Calculated properties

compound; symmetry; system; experiment; functional; remark; result
Mg5Au4Ge (magnesium gold germanide); P4/mmm; (101) surface plane, film thickness 9.5 Å; -; HSE06; doubtful; electronic DOS in a window of about ±0.2 eV centered on the Fermi energy 0.237 states/eV per atom
Sr6SeTe5; C2/m; I incorporated on the Te sublattice (site 1 of 3), site fraction 1/15; -; WC; doubtful: it includes the strain energy of another functional's geometry; ΔE_sub 0.32 eV
ordered Rb2S0.5Se0.5; P4/mmm; -; -; HSE06; -; formation energy per atom -1.12 eV/atom
CoPdNi2; I-4m2; neutral Ni-on-Co antisite, 32-atom cell; -; r²SCAN; -; "average outward displacement of the defect's nearest neighbors 0.002 Å; max. displacement of host atoms 0.015 Å"
intermetallic Sr2PdNi3Sn4; P-4m2; neutral Sn vacancy defect (site 2 of 3), 30-atom cell, μ_i = μ_i(pure element); -; HSE06; doubtful: it includes the strain energy of another functional's geometry; formation energy E_f 2.24 eV
ilmenite-type ZnGeO3; R-3; Rh incorporated on the Ge sublattice, site fraction 1/8; -; PBE0; -; net μ_spin per cell 1 μ_B
Sc6Sn2O; Fm-3m; -; -; PBEsol; -; "electronic DOS in a window of about ±0.2 eV centered on the Fermi energy 1.227 states/eV per atom; shear modulus (VRH average) 35.37 GPa; polycrystalline Young's modulus (Hill) 93.51 GPa; C11 116.9 GPa; C12 72.97 GPa; C44 48.69 GPa"
Hf3Zr2TaN6 (hafnium zirconium tantalum nitride); P3m1; P incorporated on the N sublattice (site 1 of 6), 16.7% P-doped; -; HSE06; -; electronic DOS in a window of about ±0.4 eV centered on the Fermi energy 0.234 states/eV per atom
ordered Hf0.5Ti0.5S2; C2/m; ultrathin sheet, 3 monolayers; -; LDA; -; valence band maximum below the vacuum level 6.21 eV
ZrNiSi2 (zirconium nickel silicide); Cmcm; (001) surface plane, film thickness 13.4 Å; -; r²SCAN; -; electron work function 4.43 eV
intermetallic YAg2Al2; Cmme; Zn incorporated on the Al sublattice (5-fold site), site fraction 1/12; -; r²SCAN; -; "lattice constant a 6.006 Å; lattice parameter b 6.051 Å; length of lattice vector c 10.87 Å; mean dopant-site bond length (CN = 5) 2.585 Å; relative change in volume per atom -0.098 %"
ordered SrS0.2Se0.8(100) surface; I4/mmm; film thickness 4.4 Å; -; rMS-RPBEl; -; conduction band minimum below the vacuum level 1.59 eV
Sc4CS3(100) surface; I4/mmm; film thickness 5.0 Å; -; HISS; -; electron work function 2.71 eV
intermetallic Ta5W; P4/mmm; -; -; r²SCAN; -; average volume per atom 17.6 Å³/atom
W2CrSe4Te2; P3m1; neutral Te antisite on the W site (site 2 of 2), 36-atom simulation cell; -; r2SCAN+rVV10; doubtful: the moment doesn't fit the electron count, so bands are partly filled on this k-mesh; calculated E_LUMO − E_HOMO 0.000 eV
MoZnInF6 (molybdenum zinc indium fluoride); P312; -; -; r2SCAN+rVV10; -; m_e* 0.91 m_e
SrAuSi; P63/mmc; neutral Au vacancy, 24-atom cell, from the pure elements; -; PBEsol; -; formation energy E_f 2.33 eV
Ag2HgGeTe4; I-4; -; -; LDA; doubtful: it includes the strain energy of another functional's geometry; formation energy per atom -0.03 eV/atom
intermetallic Nb2Ru(001) surface; I4/mmm; film thickness 9.6 Å; -; r²SCAN; -; γ_surf 3.29 J/m2
ordered Mg0.2Hg0.8Te; Cm; -; -; HSE06; -; "calculated max. energy gap near E_F 0.494 eV; calculated E_LUMO − E_HOMO 0.494 eV"
intermetallic Mg3RhCu2(110) surface; P4/mmm; film thickness 6.6 Å; -; v2-sregTM; doubtful; electronic DOS in a window of about ±0.2 eV centered on the Fermi energy 0.337 states/eV per atom
B2 VRu; Pm-3m; Ag substituting for V, 1 in 16; -; mBEEF; doubtful: it includes the strain energy of another functional's geometry; ΔE_sub 0.81 eV
Sr2SnO4 (strontium tin oxide); Fddd; -; Sr2SnO4 (Cmce): optical gap 4.6 eV (roughly, at an unstated temperature, by optical absorption); PBEsol; -; calculated energy gap 2.43 eV
Al3NP2; P63mc; neutral Al vacancy defect (next to 1 N), 48-atom simulation cell; -; r²SCAN; doubtful: the moment doesn't fit the electron count, so bands are partly filled on this k-mesh; "net μ_spin per cell 0.772 μ_B; highest spin magnetic moment among all atomic sites 0.219 μ_B"